According to PBEsol, tetragonal BaGe2 (space group I41/amd) (on the lattice of BaSi2) has a ρph(300 K) in the ab plane of 70.97 uOhm cm, a phonon-limited resistivity along the c axis at 300 K of 128.8 uOhm cm, a λep of 0.755 and a conduction-electron mean free path at 300 K of 3.861 nm.
At the PET-MAD-S 1.6 (machine-learned potential) level, hexagonal ScPt2Zn3 (space group P6/mmm) (+0.5% biaxial strain in the (0001) plane) shows a strain energy of 0.488 meV atom⁻¹ and a direction-averaged in-plane stress σip (positive for tension) of 0.960 GPa.
According to HSE12, monoclinic Sr2LuWO6 (space group C2/m) (+4.5% shear strain between [100] and [010]) has a theoretical band gap of 0.0 eV.
At the HSE06 level, rhombohedral Mg2CdHg4Te7 (space group R3m) shows a theoretical minimum vertical band gap of 0.608 eV.
At the vdW-DF3-opt2 level, monoclinic Ba2TcH7 (space group Cm) shows a theoretical minimum vertical band gap of 1.651 eV.
At the PET-MAD-S 1.6 (machine-learned potential) level, tetragonal La2InGe (space group P4/mmm) shows a bulk modulus K of 57 GPa.
At the r2SCAN level, cubic Mo3Ni (space group Pm-3n) shows a D_calc of 10.05 g/cm3, an average distance from each atom to its closest neighbor of 2.500 Å, an a-axis length of 4.857 Å and a mean bond length between the Ni site and its 12 nearest neighbours of 2.715 Å.
At the rSCAN level, monoclinic Li2LaBiSe4 (space group P2/m) (remark: doubtful: it includes the strain energy of another functional's geometry) shows an enthalpy of formation of -1.4 eV per atom.
According to PET-OMat-S (machine-learned potential), orthorhombic MnAlGe (space group Pnma) (on the lattice of MnAlSi) (remark: without LO-TO splitting) has a highest phonon wavenumber at q = 0 (without LO–TO splitting) of 478 1/cm.
At the HSE06 level, trigonal Y2LuAuZn2 (space group P-3m1) shows an enthalpy of formation of -0.6 eV per atom.
At the PBEsol level, cubic Ba3ZnO (space group Pm-3m) shows an average volume per atom of 31 A^3/atom.
At the LDA (VWN) level, rhombohedral Mg3N2 (space group R-3c) shows a theoretical band gap of 1.4 eV. In experiments on Mg3N2 (anti-bixbyite, Ia-3), the band gap is 2.8 eV.
According to PBEsol+SOC, Sc3Au2Zn (space group P4/mmm) has an electronic density of states near the Fermi level (within about 0.2 eV) of 0.811 states/eV per atom.
At the HSE06 level, trigonal Li4Se3S (space group P3m1) (+5.4% shear strain between [0001] and [11-20]) shows a theoretical band gap of 1.4 eV.
According to r2SCAN, monoclinic KGeTaO5 (space group C2/c) has an ε(0) of 25.
According to r2SCAN+D3(BJ), Ge2Sn3S7Se3 (space group P3m1) has a min. optical phonon freq. at Γ (imag. as negative) of 14.40 1/cm.
At the PBEsol level, BaCu2P2 (space group I4/mmm) (remark: without LO-TO splitting) shows a highest phonon wavenumber at q = 0 (without LO–TO splitting) of 292 1/cm.
According to PBEsol, PrAlSe2 (space group Pm) (on the lattice of PrGaSe2) has a maximum atom-resolved spin moment of 1.953 μB.
At the SCAN level, cubic Sr2ZrAlO6 (space group Fm-3m) shows an electronic density of states near the Fermi level (within about 0.2 eV) of 0.448 states/eV per atom.
According to MACE-MPA-0 (machine-learned potential), Nb4Rh4Ga2BiSb (space group I-4) has a bulk modulus K of 160 GPa.
At the BLYP level, hexagonal KLiS (space group P-6m2) shows a theoretical minimum vertical band gap of 2.506 eV.
At the r2SCAN+SOC level, CsGeTeS2 (space group P1) (remark: doubtful) shows an orientationally averaged effective hole mass (harmonic average) of 1.108 m_e.
According to PBEsol, 2H delafossite CuGaO2 (remark: without LO-TO splitting) has a highest phonon wavenumber at q = 0 (without LO–TO splitting) of 749 1/cm. When CuGaO2 (rhombohedral delafossite, R-3m) is measured, the highest zone-centre phonon is 729 cm⁻¹ (Raman spectroscopy).
At the MACE-MPA-0 (machine-learned potential) level, hexagonal VTaCB (space group P-6m2) shows an elastic constant C44 of 114.8 GPa and a νH of 0.359.
At the r2SCAN+D3(BJ) level, orthorhombic FrAgS (space group Cmcm) shows an ε(0) of 7.
According to r2SCAN, tetragonal BiAlO2S (space group P4mm) (remark: without LO-TO splitting) has a highest phonon wavenumber at q = 0 (without LO–TO splitting) of 574 1/cm.
According to HSE06, rhombohedral InSi2 (space group R-3m) has a bulk modulus K of 55 GPa.
At the PBEsol level, trigonal MgPb2Se3 (space group P-3m1) shows a min. optical phonon freq. at Γ (imag. as negative) of 50.86 1/cm, a direction-averaged lattice contribution to the thermal conductivity at 300 K of 1.187 W/(m K), a 300 K lattice thermal conductivity (LTC) transverse to the c axis of 1.089 W/(m K), a κL along the c axis at 300 K of 1.384 W/(m K) and an average κL at 300 K (isotopically pure) of 1.190 W/(m K).
According to PBEsol, Mg2In2O5 (space group R3m) (-1.5% uniaxial strain along [0001]) has an ε(0) of 14.
According to PBEsol, tetragonal CsRb3S2 (space group P-4m2) has a directionally averaged long-wavelength refractive index of 1.835.
According to HISS+SOC, MgNb2O6 (space group C2/m) (on the lattice of MgV2O6) has a theoretical minimum vertical band gap of 6.643 eV. When unstrained MgNb2O6 (Pbcn) is measured, the optical gap is 4.2 eV (single crystal, 15 K, optical absorption edge).
According to PBEsol, Gd3Rb2TlS6 (space group C2/m) has a D_calc of 5.430 g/cm3, an average distance from each atom to its closest neighbor of 2.877 Å, an a-axis length of 7.003 Å, a lattice constant b of 12.13 Å, a c of 7.840 Å and a β (conventional cell) of 107.3 deg.